Computed values

Crystal; Space group; System; Method; Result; experiment
orthorhombic dicadmium stannate (Cd2SnO4); Pbam; -; DFT (r2SCAN); "a-axis length 5.587 Å; b 9.934 Å; cell parameter along the c axis 3.200 Å; crystallographic density Dx 7.621 g/cc; mean NN distance 2.129 Å; shortest Sn nearest-neighbor distance 2.052 Å"; a = 5.546, b = 9.888, c = 3.193 Å (diffraction, on the paper's own axes)
trigonal SnSi3; P-3m1; +3% uniaxial strain parallel to [0001]; DFT (r2SCAN); "a-axis length 4.009 Å; cell parameter along the c axis 13.78 Å; crystallographic density Dx 3.515 g/cc; mean NN distance 2.445 Å; smallest first-neighbour distance of silicon 2.402 Å; distance from Si to its farthest first-shell neighbor 2.670 Å"; -